{"formula": "ZrHf3S6Se2", "sg": "Cm", "case": "I-for-S substitution (site 5 of 6), site fraction 1/12", "xc": "PBE+D3(BJ)", "lattice parameter a [Å]": 24.66, "b [Å]": 3.644, "c-axis length [Å]": 6.306, "average distance from the dopant site to its 3 nearest neighbors [Å]": 2.924, "change in average atomic volume [%]": 2.104}
{"formula": "Ti2TaWSi4", "sg": "Pmm2", "xc": "r2SCAN meta-GGA", "lattice parameter a [Å]": 3.035, "b [Å]": 8.094, "c-axis length [Å]": 4.866, "mass per unit volume [g/cm3]": 7.958, "mean distance to the closest neighbouring atom [Å]": 2.613, "average bond length from W to its 12 closest atoms [Å]": 2.765}
{"formula": "corundum-type In2S3", "observed": "a = 6.561, c = 17.57 Å (diffraction); In2S3 (β, I41/amd): density 4.61 g/cm³", "xc": "DFT (PBE)", "lattice parameter a [Å]": 6.652, "c-axis length [Å]": 17.85, "mass per unit volume [g/cm3]": 4.746, "mean distance to the closest neighbouring atom [Å]": 2.588, "separation of the closest pair of atoms [Å]": 2.588}
{"formula": "Al3Sb2As", "sg": "P3m1", "xc": "DFT (PBE)", "lattice parameter a [Å]": 4.292, "c-axis length [Å]": 10.52, "mass per unit volume [g/cm3]": 3.953, "mean distance to the closest neighbouring atom [Å]": 2.589, "separation of the closest pair of atoms [Å]": 2.491}
{"formula": "SnAl2Zn3O8", "sg": "Cm", "case": "Si-for-Al substitution (site 2 of 2), site fraction 1/4", "xc": "r2SCAN meta-GGA", "lattice parameter a [Å]": 17.14, "b [Å]": 3.211, "c-axis length [Å]": 5.500, "average distance from the dopant site to its 5 nearest neighbors [Å]": 1.755, "change in average atomic volume [%]": 0.498}
{"formula": "Al2GaInO6", "sg": "R3", "case": "Si-for-In substitution, site fraction 1/4", "xc": "DFT (PBEsol)", "lattice parameter a [Å]": 4.985, "c-axis length [Å]": 13.51, "average distance from the dopant site to its 6 nearest neighbors [Å]": 1.874, "change in average atomic volume [%]": -1.316}
{"formula": "Ge5Si2C3", "sg": "R3m", "xc": "DFT (PBE)", "lattice parameter a [Å]": 3.469, "c-axis length [Å]": 44.66, "mass per unit volume [g/cm3]": 4.872, "mean distance to the closest neighbouring atom [Å]": 2.068, "separation of the closest pair of atoms [Å]": 1.891}
{"formula": "BiSbSe2I2", "sg": "Pmn2_1", "case": "Te-for-Se substitution (next to 1 Bi and 2 Sb), site fraction 1/8", "xc": "PBE+D3(BJ)", "lattice parameter a [Å]": 4.168, "b [Å]": 8.684, "c-axis length [Å]": 10.54, "average distance from the dopant site to its 3 nearest neighbors [Å]": 2.948, "change in average atomic volume [%]": 1.541}
{"formula": "CuPt-ordered InGaP2", "sg": "R3m", "case": "Pb substituting for Ga, under +1.5% of biaxial strain in the (0001) plane ({111} on the underlying cubic axes), 25% Pb", "xc": "DFT (PBE)", "lattice parameter a [Å]": 4.114, "c-axis length [Å]": 20.12, "average distance from the dopant site to its 4 nearest neighbors [Å]": 2.685, "change in average atomic volume [%]": 1.707}
{"formula": "In2CS", "sg": "P3m1", "case": "As-for-C substitution, site fraction 1/9", "xc": "DFT (PBEsol)", "lattice parameter a [Å]": 3.841, "c-axis length [Å]": 6.646, "average distance from the dopant site to its 4 nearest neighbors [Å]": 2.597, "change in average atomic volume [%]": 3.415}
{"formula": "L10 PdPt", "case": "ε_biaxial = -0.5%, strain plane (001)", "xc": "DFT (PBEsol)", "lattice parameter a [Å]": 2.738, "c-axis length [Å]": 3.920}
{"formula": "zinc-blende BeS", "sg": "F-43m", "observed": "a = 4.85 Å (zincblende, 298 K), density 2.36 g/cm³ (ZnS type)", "xc": "DFT (PBE)", "lattice parameter a [Å]": 4.876, "mass per unit volume [g/cm3]": 2.353, "mean distance to the closest neighbouring atom [Å]": 2.111, "average bond length from Be to its 4 closest atoms [Å]": 2.111}
{"formula": "portlandite CaH2O2", "observed": "a = 3.584, c = 4.896 Å (CdI2 type)", "xc": "r2SCAN+D3(BJ)", "lattice parameter a [Å]": 3.571, "c-axis length [Å]": 4.749}
{"formula": "SiO2", "sg": "P6_322", "case": "Ge-for-Si substitution, site fraction 1/12", "xc": "DFT (PBEsol)", "lattice parameter a [Å]": 5.075, "c-axis length [Å]": 8.650, "average distance from the dopant site to its 4 nearest neighbors [Å]": 1.730, "change in average atomic volume [%]": 0.472}
{"formula": "Ni4Pt4Ge3Si5", "sg": "Pm", "xc": "DFT (PBEsol)", "lattice parameter a [Å]": 5.391, "b [Å]": 3.505, "c-axis length [Å]": 11.75}
{"formula": "SnGeSi", "sg": "Pmm2", "case": "In substituting for Sn (site 3 of 4), 12.5% In", "xc": "r2SCAN meta-GGA", "lattice parameter a [Å]": 4.063, "b [Å]": 4.176, "c-axis length [Å]": 18.03, "average distance from the dopant site to its 4 nearest neighbors [Å]": 2.701, "change in average atomic volume [%]": -0.174}
{"formula": "Pt3Co2Fe", "sg": "C2/m", "xc": "DFT (PBE)", "lattice parameter a [Å]": 8.409, "b [Å]": 3.820, "c-axis length [Å]": 5.355, "mass per unit volume [g/cm3]": 15.35, "mean distance to the closest neighbouring atom [Å]": 2.660, "conventional-cell β [degrees]": 107.3}
{"formula": "B5P3As2", "sg": "Imm2", "xc": "r2SCAN meta-GGA", "lattice parameter a [Å]": 3.276, "b [Å]": 16.39, "c-axis length [Å]": 4.631}
{"formula": "PtTe", "sg": "R-3m", "observed": "a = 3.961, c = 19.815 Å (ZrCl-type rhombohedral, 200 K, hexagonal setting, single crystal x-ray diffraction)", "xc": "PBE+D3(BJ)", "lattice parameter a [Å]": 3.965, "c-axis length [Å]": 19.67}
{"formula": "TiTa3C4", "sg": "Pm-3m", "xc": "DFT (PBE)", "lattice parameter a [Å]": 4.448}
{"formula": "In3Sc5N8", "sg": "Cm", "case": "Cd-for-In substitution (site 1 of 3), site fraction 1/6", "xc": "DFT (PBE)", "lattice parameter a [Å]": 14.18, "b [Å]": 3.256, "c-axis length [Å]": 10.77, "average distance from the dopant site to its 6 nearest neighbors [Å]": 2.400, "change in average atomic volume [%]": 0.406}
{"formula": "Cu3Au-type InLa3", "observed": "a = 5.075 Å (ordered Cu3Au type)", "xc": "DFT (PBE)", "lattice parameter a [Å]": 5.078, "mass per unit volume [g/cm3]": 6.740, "mean distance to the closest neighbouring atom [Å]": 3.591, "separation of the closest pair of atoms [Å]": 3.591}
{"formula": "Ir3RhO8", "sg": "Cmmm", "case": "In-for-Ir substitution (site 2 of 2), site fraction 1/6", "xc": "DFT (PBEsol)", "lattice parameter a [Å]": 6.396, "b [Å]": 6.387, "c-axis length [Å]": 6.339, "average distance from the dopant site to its 6 nearest neighbors [Å]": 2.086, "change in average atomic volume [%]": 2.512}
{"formula": "In2Li2SeS3", "sg": "C2", "case": "P-for-S substitution (site 2 of 2), doped with 16.7% phosphorus", "xc": "r2SCAN meta-GGA", "lattice parameter a [Å]": 12.91, "b [Å]": 5.825, "c-axis length [Å]": 5.758, "average distance from the dopant site to its 4 nearest neighbors [Å]": 2.565, "change in average atomic volume [%]": 1.323}